Simulation summary

Crystal, Space group, Case, Method, Remark, Result, measured
Fe4Ir2GaGe, P-4m2, -, HSE06 hybrid DFT, -, DOS near E_F (about ±0.2 eV) 0.244 states/eV per atom; spin polarization near the Fermi level 26.35 %; largest on-site spin moment 3.406 μ_B, -
ordered Sr0.5Ca0.5Ti2O5, P1, -, HSE12, -, theoretical E_g (direct) 5.268 eV, -
NiSn2, Fmmm, -, r2SCAN meta-GGA, -, theoretical band gap E_g 0.0 eV, -
BiGaSO6, P312, -, DFT-LDA, -, E_form -1.6 eV atom⁻¹, -
CdPb2O2Cl2, C2/m, -, r2SCAN+rVV10, -, crystal density 6.954 g cm⁻³; mean distance to the closest neighbouring atom 2.367 angstrom; lattice parameter a 12.34 angstrom; lattice constant b 3.814 angstrom; c-axis lattice parameter 7.677 angstrom; conventional unit cell angle β 123.6 °, "a = 12.392, b = 3.804, c = 7.658 Å (on the paper's own axes)"
YMnFeSi2, F222, I-4m2 ordered phase, r2SCAN meta-GGA, -, theoretical band gap E_g 0.0 eV, -
selenospinel CuRh2Se4, -, "biaxial ε_∥ = -2.25%, (100) plane", MACE-MPA-0 (machine-learned potential), -, strain energy 8.368 meV per atom; mean biaxial stress (tension positive) -2.994 GPa, -
In4Ga3P5As2, R3m, -, r2SCAN meta-GGA, -, E_form -0.1 eV atom⁻¹, -
SrScF5, Immm, -, HSE06 hybrid DFT, -, theoretical band gap E_g 9.0 eV, -
Li2SnF6, P321, "+2% (10-10) biaxial strain, out-of-plane dimension fixed", DFT (PBEsol), -, electron band mass 0.78 m0, -
PbHg4Se2Te3, I-4m2, -, MS0, -, E_form -0.2 eV atom⁻¹, -
NbSn2, Fddd, at a pressure of 1 GPa, SevenNet-0 (machine-learned potential), -, volume 23 Å³/atom, NbSn2 (Fddd) at ambient pressure: volume = 22.12 Å³/atom (diffraction)
Ti4IrNi3, R-3m, "+1.6% (0001) biaxial strain, out-of-plane dimension fixed", DFT-LDA, -, DOS near E_F (about ±0.2 eV) 1.357 states/eV per atom, -
AlBiTe, Pnma, -, M06-2X, -, theoretical band gap E_g 3.3 eV, -
Au2CdGeS4, Pmn2_1, -, r2SCAN meta-GGA, -, lattice parameter a 7.873 angstrom; lattice constant b 7.204 angstrom; c-axis lattice parameter 6.587 angstrom; crystal density 6.287 g cm⁻³; mean distance to the closest neighbouring atom 2.297 angstrom, -
karrooite (MgTi2O5), Cmcm, +1.8% [010]/[100] shear strain, DFT (PBEsol), doubtful, electron band mass 1.77 m0, -
ordered CaYO2I0.5Br0.5, P4mm, -, HSE06 hybrid DFT, -, E_form -3.0 eV atom⁻¹, -
MoWO5, Amm2, -, PET-OMat-S (machine-learned potential), -, volume 14 Å³/atom, -
Mg4CdTe5, P3m1, -, DFT (PBEsol), -, hole effective mass m_h* harmonically averaged over directions 0.394 m0, -
Na2AgAuSe2, P-6m2, -, DFT (PBEsol), -, shear modulus (VRH average) 12.11 GPa; Hill Young's modulus E_H 33.03 GPa; Poisson's ratio (Hill) 0.364; longitudinal wave velocity of the polycrystalline aggregate 3.009 km s⁻¹; aggregate shear-wave velocity V_S 1.390 km s⁻¹; Debye characteristic temperature from elastic data 165.2 K, -
Ti2FePd9, P4/mmm, +1.5% [001]/[100] shear strain, DFT (PBEsol), -, theoretical band gap E_g 0.0 eV, -
Ca6AlFeO2, Fm-3m, -, MGGAC, doubtful, magnetization M 0.5 μB/atom, -
Lu3NiGa2Al3, P-62m, -, DFT (PBEsol), -, volume 18 Å³/atom, -
ordered Rb1.5Cs0.5AgBi, Pm, -, r2SCAN meta-GGA, without LO-TO splitting, maximum zone-center phonon frequency (no LO-TO splitting) 164 1/cm, -
ZrSnSe4, -, "two-dimensional structure, biaxial strain ε_∥ = +1%", DFT (PBEsol), -, work function Φ 5.9 eV, -
MgPd4Zn2Ga, Cmmm, at a pressure of 4 GPa, r2SCAN meta-GGA, -, largest Zn–ligand distance in the first coordination shell 3.027 angstrom; volumetric change -2.509 %, -
KTiTe2, R3m, -, r2SCAN meta-GGA, -, E_form -1.0 eV atom⁻¹, -
ordered SrZnIn0.5Ga2.5, C2, -, r2SCAN+SOC, -, E_form -0.4 eV atom⁻¹, -
Cd3PbSe2Te2, Fmm2, -, HSE06 hybrid DFT, -, theoretical band gap E_g 1.8 eV, -
Ta11NbCr4, Pm-3m, +2% uniaxial strain along [111], PET-OMat-S (machine-learned potential), -, volume 17 Å³/atom, -
A15 V3Co, -, "under uniaxial strain of +3% in the [110] direction, other dimensions fixed", r2SCAN meta-GGA, -, theoretical band gap E_g 0.0 eV, -
MoO3-II, P2_1/m, [100] axis strained uniaxially by -3%, r2SCAN+rVV10, -, largest Mo–ligand distance in the first coordination shell 1.939 angstrom; mean transverse normal strain 0.895 %, -